First-principles data

| Crystal | Space group | System | Method | Remark | Result | expt. |
|---|---|---|---|---|---|---|
| amorphous HfO2 with 6.7 OH/nm² | - | tetrakis(dimethylamido)hafnium adsorbed on a full inhibitor layer of methoxytrimethylsilane (bound by SiMe3(OMe) + H* → SiC3H9* + CH4O; 2.5 per nm²), less one molecule per cell,, 1.19 nm² cell | transition-state theory on optB88-vdW//r2SCAN+rVV10 | not checked against measurements; one patch of a glass that a learned potential made; with estimated vibrations | Arrhenius activation energy of molecular desorption (250 °C) 1.15 eV; log10 of the rate constant of molecular desorption in s⁻¹ (150 °C) 5.4; log10 of the rate constant of molecular desorption in s⁻¹ (250 °C) 8.1; log10 of the rate constant of molecular desorption in s⁻¹ (350 °C) 9.8 | - |
| HfSiO4 | I41/amd | interstitial Mo | G0W0 from r2SCAN + r2SCAN relaxation energies | a lower state may be missing; less sure for a partly filled d or f shell; the host's gap may be too narrow; not converged with the cell's size; not checked against measurements | transition level above valence band (+1/0) 5.42 eV; transition level above valence band (0/-2) 6.18 eV; transition level above valence band (-2/-4) 6.92 eV | - |
| amorphous indium gallium zinc oxide with an atomic ratio of In:Ga:Zn = 1:3:2 | - | H atom (neighbours Zn at 1.67 Å (which has 4 O), In at 1.82 Å (5 O); nearest O at 2.52 and 2.52 Å) at an O vacancy holding one H (charge -1; as H on metal; the missing O was bonded to 1 In and 2 Ga; nearest metals Ga at 1.5 Å, Ga at 1.7 Å, In at 2.7 Å, Zn at 3.1 Å and In at 3.5 Å) | DFT-r2SCAN | such values missed their lab check, which had only other elements; a learned potential made the glass; metals trap two of the electrons, and in HSE06 such forms are almost never as stable as charge +1 | quadrupole coupling C_Q of ²H 0.056 MHz; field-gradient asymmetry η 0.64 | - |
| Cl dopant at the O site of amorphous In-Zn-O with cation ratio In:Zn = 5:1 | - | at an O site originally bonded to Zn at 1.93 Å, In at 2.10 Å, In at 2.14 Å | HSE06 (relaxed in HSE06) | a learned potential made the glass; not checked against measurements; one site in one model; includes a lasting rearrangement of the glass | transition level below conduction band (+1/-1) -1.38 eV | - |
| amorphous In-Zn mixed oxide with a molar In-to-Zn ratio of 2:1 | - | Zn atom (bonded to 4 O; 3.41 Å from the defect) at interstitial H (charge -1; as H on metal; nearest metals In at 1.8 Å, In at 1.9 Å, Zn at 2.9 Å, In at 3.0 Å and Zn at 3.4 Å) | DFT-r2SCAN | not checked against measurements; a learned potential made the glass; usually not the lowest form at this charge; without the cell's charged background, about 0.2 eV higher per unit of positive charge; with the core hole its sign may differ | initial-state Zn 1s binding-energy shift (relative to its element's mean in the defect-free film) 0.09 eV; initial-state Zn 1s binding-energy shift (relative to the same atom without the defect) 0.07 eV | - |
| amorphous Al2O3 with 7.2 OH/nm² | - | reaction MoCl5 → MoCl4* + Cl* at a full inhibitor layer of (dimethylamino)dimethyl(octyl)silane (bound by SiMe2(nOct)(NMe2) + H* → SiC10H23* + C2H7N; 2.7 per nm²), less one molecule per cell,, 1.11 nm² cell | r2SCAN+rVV10 | not checked against measurements; energies may be too low, as the slab itself rearranged; from a constrained structure, not a true saddle; one patch of a glass that a learned potential made; the slab has a lower form; the top may be a constrained point on the way into the layer | transition-state energy (relative to the separated reactants) -0.61 eV; shift of the transition-state energy by the inhibitor (inhibited less uninhibited surface, each at its best site) 1.15 eV | - |
| amorphous Si2N2O | - | reaction Si-O + H2O → Si-OH + H-O of one molecule with one Si-O bond, at one 1.61 Å bond picked as typical, with the attacked Si bonded to 3 O and 1 N, and the leaving O to 2 Si at an angle of 122° to the bond | transition-state theory on r2SCAN+rVV10 | not checked against measurements; a learned potential made the glass; the attacked bond doesn't fully break; no tunnelling or back reaction | log10 of the prefactor in s⁻¹ (including the zero-point term, 900 °C) 13.0 | - |
| Ru(10-11) with adsorbed CCHCHC(CC)CC | - | - | rev-vdW-DF2 | - | net Bader charge on the adsorbate -1.99 e; work function change on adsorption (one adsorbate per 0.93 nm²) -0.36 eV; highest harmonic wavenumber of the adsorbate 3057 cm-1 | - |
| gaseous MoF6 | - | name: molybdenum hexafluoride | B2GP-PLYP-D3(BJ)//ωB97X-D3(BJ) | not checked against measurements; spin-contaminated | vertical ionization energy 15.65 eV | - |
| 4H-SiC | P63mc | C on Si's site next to a vacancy of Si, 4H polytype, charge -1, spin 3/2, on the hexagonal site of Si and the quasi-cubic site of Si, about Cs symmetry, nucleus: Si with 4 C at 1.84 to 1.93 Å, 3.52 Å from the atom with the most spin, mean of 2 alike | DFT-HSE06 | the isotropic part lacks core polarization | principal ²⁹Si hyperfine value (smallest in size) 8.11 MHz; principal ²⁹Si hyperfine value (middle in size) 8.93 MHz; principal ²⁹Si hyperfine value (largest in size) 9.17 MHz | - |
| gas-phase ion-pair formation e⁻ + PtMe2(cod) → PtMe2⁻ + cod⁺ + e⁻ | - | cod: 1,5-cyclooctadiene | B2GP-PLYP-D3(BJ)//ωB97X-D3(BJ) | not checked against measurements | thermochemical threshold energy at 0 K 10.43 eV | - |
| LaAlGe | I41md | - | DFT-r2SCAN | - | lattice constant a 4.380 Å; lattice constant c 14.757 Å | a = 4.339, c = 14.821 Å (tetragonal, ordered alpha-ThSi2 derivative, single crystal, 300 K, powder XRD) |